First-principles data

Compound & Symmetry & System & Functional & Remark & Result & expt. \\
\hline
rhombohedral Ti2NbCo6Ni3 & R3m, #160 & +1% biaxial strain parallel to (11-20), zero out-of-plane strain & HSE06 & - & ΔE vs. the undeformed cell 3.880 meV atom⁻¹; average in-plane stress (tensile positive) 5.363 GPa & - \\
monoclinic Cs6RbKHg4P4 & Cm, #8 & in the Cs6RbKAu4P4 lattice & PBEsol & - & mean nearest-neighbour distance 2.962 Å; average Hg-site bond length (2 nearest neighbors) 2.621 Å & - \\
mu-Mo6Co7 & - & - & v2-sregTM & - & computed E_gap 0.00 eV & - \\
CdHg3S4 & R3m & - & PBEsol & - & isotropic shear modulus μ (Hill approximation) 16.11 GPa; Hill-averaged Young's modulus 44.40 GPa; C11 88.46 GPa; C12 49.88 GPa; C13 43.89 GPa; C33 92.81 GPa & - \\
trigonal SnSc4Te7 & P-3m1, #164 & - & r2SCAN+rVV10 & - & computed E_gap 0.35 eV & - \\
tetragonal Hf3ScAs2 & P-4m2, #115 & - & PBEsol & - & D(E) averaged from about 0.2 eV below to about 0.2 eV above EF 0.681 states/eV per atom & - \\
monoclinic SrCaMg4O6 & C2/m, #12 & +1.5% (001) biaxial strain & PET-MAD-S 1.6 (machine-learned potential) & - & volume 12.1 Å^3/atom & - \\
monoclinic Mo2VSe6 & C2/m, #12 & - & r2SCAN+rVV10 & - & formation energy -0.67 eV/atom & - \\
TiGa2 & Cmmm & -2.4% uniaxial strain along [010] & r²SCAN & - & distance from titanium to the furthest atom in its first coordination sphere 3.005 Å; average transverse strain 0.620 % & - \\
monoclinic Y2WMoSi2C & Cm, #8 & - & SevenNet-0 (machine-learned potential) & - & volume 17.7 Å^3/atom & - \\
trigonal ZrTi3Bi2P2 & P3m1, #156 & - & HSE06 & - & D(E) averaged from about 0.2 eV below to about 0.2 eV above EF 0.275 states/eV per atom & - \\
antifluorite Li2S & - & - & PET-OMat-S (machine-learned potential) & - & isotropic shear modulus μ (Hill approximation) 32.71 GPa; Hill-averaged Young's modulus 77.34 GPa; C11 84.32 GPa; C12 18.69 GPa; C44 32.64 GPa; Voigt-Reuss-Hill Poisson ratio ν_VRH 0.182 & - \\
GeBiSbTe4 & Cm & - & r2SCAN+rVV10 & - & volume 32.4 Å^3/atom & - \\
Cu7Au2 & P-31m & - & EAM (force field) & - & volume 13.2 Å^3/atom & - \\
Zr2Co3Ni & R-3m & - & r²SCAN & - & ρ 8.613 g/cm³; mean nearest-neighbour distance 2.556 Å; lattice constant a 4.864 Å; unit cell dimension c 11.80 Å; average Co-site bond length (6 nearest neighbors) 2.427 Å & - \\
orthorhombic InSb & Cmcm, #63 & - & TM & doubtful: it relaxed to a cell whose proportions differ from the given one's by over 8% & volume 26.3 Å^3/atom & InSb (F-43m): volume = 34.12 Å³/atom (diffraction) \\
HfZrAg4 & Immm & on the lattice of HfZrZn4 & PBEsol & - & D(E) averaged from about 0.2 eV below to about 0.2 eV above EF 0.578 states/eV per atom & - \\
trigonal In5AlP3Sb3 & P3m1, #156 & - & r2SCAN+D3(BJ) & doubtful: it includes the strain energy of another functional's geometry & formation energy -0.25 eV/atom & - \\
hexagonal Ba2SrI6 & P-62m, #189 & under uniaxial strain of -1.6% in the [11-20] direction & DD-RSH-CAM & - & computed E_gap 4.49 eV & - \\
TaRhCoZn & F-43m & - & PBEsol & - & D(E) averaged from about 0.2 eV below to about 0.2 eV above EF 0.729 states/eV per atom; mean magnitude of the group velocity on the Fermi surface 2.656 10⁵ m/s; spin polarization ratio near the Fermi energy 21.21 %; max. atomic spin moment ms 0.501 Bohr magnetons; MAE (positive for easy axis) 0.000 meV atom⁻¹; magnetocrystalline anisotropy energy density (positive for an easy axis) 0.000 MJ/m³ & - \\
rhombohedral AgIn2F7 & R-3m, #166 & - & SevenNet-0 (machine-learned potential) & - & volume 14.0 Å^3/atom & - \\
trigonal BaCaAg2As2 & P-3m1, #164 & under uniaxial strain of +0.75% in the [11-20] direction & r²SCAN & - & ΔE vs. the undeformed cell 0.428 meV atom⁻¹; uniaxial normal stress (compression negative) 0.767 GPa & - \\
tetragonal Mg2Ni8ZnAu & P-4m2, #115 & - & PET-OMat-S (machine-learned potential) & - & lowest ω_opt(Γ) (< 0 if imaginary) 76.81 cm-1 & - \\
orthorhombic Sc2Al3P3S3 & Pmm2, #25 & - & PBEsol & - & volume 23.3 Å^3/atom & - \\
TaAl6 & C2/m & - & PBEsol & - & incompressibility 102 GPa & - \\
hexagonal Zr3IrCoNiAl3 & P-6, #174 & +2.4% (0001) biaxial strain & PBEsol & - & volume 16.1 Å^3/atom & - \\
orthorhombic Ba5SrTi4O14 & Amm2, #38 & at 4.5 gigapascals & PBEsol & - & electron effective mass 0.59 m_0 & - \\
tetragonal Cu5Al4 & I4/mmm, #139 & under uniaxial strain of -2% in the [100] direction & EAM (force field) & - & ΔE vs. the undeformed cell 3.045 meV atom⁻¹; uniaxial normal stress (compression negative) -3.939 GPa & - \\
orthorhombic BeHg3TeS3 & Amm2, #38 & - & HSE06 & - & formation energy -0.35 eV/atom & - \\
rhombohedral CoNi2Pd3 & R32, #155 & - & PBEsol & - & D(E) averaged from about 0.2 eV below to about 0.2 eV above EF 1.407 states/eV per atom; spin polarization ratio near the Fermi energy -78.25 %; max. atomic spin moment ms 2.060 Bohr magnetons & - \\
trigonal Cs2La2SSe3 & P3m1, #156 & - & HSE06 & - & computed E_gap 3.02 eV & - \\
C14H4S12 & P-1 & at 4 GPa & r2SCAN+D3(BJ)-ATM & - & computed E_gap 0.80 eV & - \\